Compound  Space group  Case  measured  Functional  Remark  Result
cadmium metastannate  R32  under biaxial strain of +3% in the (11-20) plane, other dimensions fixed  -  PBE  doubtful: the gap is so narrow that the bands may be inverted  effective mass of electrons 0.12 m_e
FePtNi  P3m1  under biaxial strain of -1.5% in the (0001) plane, other dimensions fixed  -  WC  -  N(E) within ~0.2 eV of EF 0.840 states/eV per atom; mean carrier speed at the Fermi energy 4.146 10⁵ m/s; spin polarization ratio near the Fermi energy -55.93 %; maximum local spin moment 2.783 μ_B
tantalum digermanide  P6222  -  volume 15.79 Å³/atom (diffraction)  PBEsol  -  volume per atom 15.8 Å³/atom
Sr2TiNbO6  P4/mmm  -3% biaxial strain in the (001) plane  -  PET-OMat-S (machine-learned potential)  -  energy relative to the unstrained structure 29.13 meV/atom; average in-plane stress (tensile positive) -12.83 GPa